zinc-blende GaP in F-43m, no. 216, +0.75% (001) biaxial strain
functional: PBEsol on HSE06 bands+SOC
one-third of the trace of the electron mobility tensor at 300 K: 436.2 cm²/(V s)
electron mobility at 300 K averaged over directions in the strained plane: 586.1 cm²/(V s)
mobility of electrons along the normal to the strained plane at T = 300 K: 136.6 cm²/(V s)
Tr(μ_h)/3 at T = 300 K: 323.8 cm²/(V s)
⟨μ_h⟩ in the strained plane (300 K): 298.8 cm²/(V s)
hole mobility μ_h normal to the plane of strain at 300 K: 373.9 cm²/(V s)
experiment: unstrained GaP (F-43m): electron mobility 150 cm²/(V s) (298 K), hole mobility 135 cm²/(V s) (295 K, Hall mobility)

TiSiC2 in R3m, no. 160, +0.75% (0001) biaxial strain
functional: PBEsol on HSE06 bands+SOC
remark: doubtful
one-third of the trace of the electron mobility tensor at 300 K: 66.83 cm²/(V s)
electron mobility at 300 K averaged over directions in the strained plane: 70.56 cm²/(V s)
mobility of electrons along the normal to the strained plane at T = 300 K: 59.37 cm²/(V s)

ordered Sc0.5Al0.5N in R-3m, no. 166, -2.4% (0001) biaxial strain
functional: PBEsol on HSE06 bands+SOC
one-third of the trace of the electron mobility tensor at 300 K: 534.1 cm²/(V s)
electron mobility at 300 K averaged over directions in the strained plane: 512.8 cm²/(V s)
mobility of electrons along the normal to the strained plane at T = 300 K: 576.7 cm²/(V s)
Tr(μ_h)/3 at T = 300 K: 249.6 cm²/(V s)
⟨μ_h⟩ in the strained plane (300 K): 148.5 cm²/(V s)
hole mobility μ_h normal to the plane of strain at 300 K: 451.8 cm²/(V s)

zinc-blende CdTe in F-43m, no. 216, -1% (110) biaxial strain
functional: PBEsol on HSE06 bands+SOC
one-third of the trace of the electron mobility tensor at 300 K: 1309 cm²/(V s)
electron mobility at 300 K averaged over directions in the strained plane: 1304 cm²/(V s)
mobility of electrons along the normal to the strained plane at T = 300 K: 1318 cm²/(V s)
Tr(μ_h)/3 at T = 300 K: 129.7 cm²/(V s)
⟨μ_h⟩ in the strained plane (300 K): 152.8 cm²/(V s)
hole mobility μ_h normal to the plane of strain at 300 K: 83.41 cm²/(V s)
experiment: CdTe (F-43m): hole mobility 100 cm²/(V s) (300 K, undoped); unstrained CdTe (zincblende, F-43m): electron mobility 1050 cm²/(V s) (300 K, high purity)

GaBP2 in P-4m2, -1% biaxial strain in the (001) plane
functional: PBEsol on HSE06 bands+SOC
one-third of the trace of the electron mobility tensor at 300 K: 1231 cm²/(V s)
mobility of electrons along the normal to the strained plane at T = 300 K: 1854 cm²/(V s)
Tr(μ_h)/3 at T = 300 K: 647.3 cm²/(V s)
⟨μ_h⟩ in the strained plane (300 K): 597.7 cm²/(V s)

ordered In0.5Al0.5N in R-3m, no. 166
functional: PBEsol on HSE06 bands+SOC
one-third of the trace of the electron mobility tensor at 300 K: 1100 cm²/(V s)
300 K electron mobility parallel to the basal plane: 1039 cm²/(V s)
μ_n (∥ c, T = 300 K): 1223 cm²/(V s)
Tr(μ_h)/3 at T = 300 K: 75.67 cm²/(V s)
μ_h in the basal plane at 300 K: 53.40 cm²/(V s)
hole mobility μ_h along [001] at 300 K: 120.2 cm²/(V s)

PtHfSi in F-43m, no. 216, +0.75% (111) biaxial strain
functional: PBEsol on HSE06 bands+SOC
one-third of the trace of the electron mobility tensor at 300 K: 54.31 cm²/(V s)
electron mobility at 300 K averaged over directions in the strained plane: 56.15 cm²/(V s)
mobility of electrons along the normal to the strained plane at T = 300 K: 50.64 cm²/(V s)
Tr(μ_h)/3 at T = 300 K: 167.3 cm²/(V s)
⟨μ_h⟩ in the strained plane (300 K): 111.3 cm²/(V s)
hole mobility μ_h normal to the plane of strain at 300 K: 279.2 cm²/(V s)

B4 ZnO
functional: PBEsol on HSE06 bands+SOC
one-third of the trace of the electron mobility tensor at 300 K: 302.8 cm²/(V s)
300 K electron mobility parallel to the basal plane: 324.6 cm²/(V s)
μ_n (∥ c, T = 300 K): 259.0 cm²/(V s)
experiment: electron mobility 200 cm²/(V s) (wurtzite, bulk), electron mobility 150 cm²/(V s) (hexagonal, single crystal, 9.3e+16 carriers per cm³, in the basal plane, Hall mobility, hydrothermal, n-type), electron mobility 96 cm²/(V s) (hexagonal, single crystal, 6.6e+17 carriers per cm³, along c, Hall mobility, hydrothermal, n-type)

ordered Ga0.5Al0.5N in P4/mmm, no. 123, -1.2% (001) biaxial strain
functional: PBEsol on HSE06 bands+SOC
one-third of the trace of the electron mobility tensor at 300 K: 938.8 cm²/(V s)
electron mobility at 300 K averaged over directions in the strained plane: 888.7 cm²/(V s)
mobility of electrons along the normal to the strained plane at T = 300 K: 1039 cm²/(V s)
experiment: Ga0.5Al0.5N (alloy, P63mc): electron mobility 74 cm²/(V s) (film, 4.4e+18 carriers per cm³, n-type, Si-In co-doped)

delafossite InAgO2, +0.5% (0001) biaxial strain
functional: PBEsol on HSE06 bands+SOC
one-third of the trace of the electron mobility tensor at 300 K: 336.4 cm²/(V s)
electron mobility at 300 K averaged over directions in the strained plane: 301.9 cm²/(V s)
mobility of electrons along the normal to the strained plane at T = 300 K: 405.4 cm²/(V s)
Tr(μ_h)/3 at T = 300 K: 15.25 cm²/(V s)
⟨μ_h⟩ in the strained plane (300 K): 16.75 cm²/(V s)
hole mobility μ_h normal to the plane of strain at 300 K: 12.26 cm²/(V s)
experiment: InAgO2 (delafossite, R-3m): electron mobility 1.4 cm²/(V s) (film, 3.3e+20 carriers per cm³, 298 K, Hall mobility, n-type, Sn doped)

AlBN2 in Cm, no. 8, +0.5% (001) biaxial strain
functional: PBEsol on HSE06 bands+SOC
one-third of the trace of the electron mobility tensor at 300 K: 147.3 cm²/(V s)
electron mobility at 300 K averaged over directions in the strained plane: 171.6 cm²/(V s)
mobility of electrons along the normal to the strained plane at T = 300 K: 98.59 cm²/(V s)

B3 BeSe
functional: PBEsol on HSE06 bands+SOC
one-third of the trace of the electron mobility tensor at 300 K: 556.0 cm²/(V s)
Tr(μ_h)/3 at T = 300 K: 281.3 cm²/(V s)

BN in P-6m2, no. 187, P = 6 GPa
functional: PBEsol on HSE06 bands+SOC
one-third of the trace of the electron mobility tensor at 300 K: 96.52 cm²/(V s)
300 K electron mobility parallel to the basal plane: 126.0 cm²/(V s)
μ_n (∥ c, T = 300 K): 37.65 cm²/(V s)
Tr(μ_h)/3 at T = 300 K: 68.61 cm²/(V s)
μ_h in the basal plane at 300 K: 94.09 cm²/(V s)
hole mobility μ_h along [001] at 300 K: 17.67 cm²/(V s)
experiment: BN (cubic, F-43m): hole mobility 500 cm²/(V s) (300 K, p-type, acceptor concentration 5e18 cm-3), hole mobility 500 cm²/(V s) (5e+18 carriers per cm³, Hall mobility, p-type); BN (cubic, F-43m) at ambient pressure: electron mobility 200 cm²/(V s) (300 K)

AuCs in Pm-3m, no. 221
functional: PBEsol on HSE06 bands+SOC
one-third of the trace of the electron mobility tensor at 300 K: 163.0 cm²/(V s)
electron mobility at 300 K averaged over directions in the strained plane: 163.0 cm²/(V s)
mobility of electrons along the normal to the strained plane at T = 300 K: 163.0 cm²/(V s)
Tr(μ_h)/3 at T = 300 K: 377.6 cm²/(V s)
⟨μ_h⟩ in the strained plane (300 K): 377.6 cm²/(V s)
hole mobility μ_h normal to the plane of strain at 300 K: 377.6 cm²/(V s)

hexagonal InN, P = 15 GPa
functional: PBEsol on HSE06 bands+SOC
one-third of the trace of the electron mobility tensor at 300 K: 2216 cm²/(V s)
300 K electron mobility parallel to the basal plane: 2499 cm²/(V s)
μ_n (∥ c, T = 300 K): 1648 cm²/(V s)
Tr(μ_h)/3 at T = 300 K: 49.53 cm²/(V s)
μ_h in the basal plane at 300 K: 58.35 cm²/(V s)
hole mobility μ_h along [001] at 300 K: 31.90 cm²/(V s)
experiment: InN (P63mc) at ambient pressure: electron mobility 3100 cm²/(V s) (300 K); InN (wurtzite, P63mc): electron mobility 3200 cm²/(V s) (298 K, low doping); InN (wurtzite, P63mc) at ambient pressure: electron mobility 3200 cm²/(V s), hole mobility 30 cm²/(V s) (300 K)

Zn2MgO3 in P3m1, no. 156
functional: PBEsol on HSE06 bands+SOC
one-third of the trace of the electron mobility tensor at 300 K: 209.6 cm²/(V s)
300 K electron mobility parallel to the basal plane: 208.0 cm²/(V s)
μ_n (∥ c, T = 300 K): 212.6 cm²/(V s)
electron mobility along the stress direction at 300 K: 212.6 cm²/(V s)
average electron mobility perpendicular to the stress at 300 K: 208.0 cm²/(V s)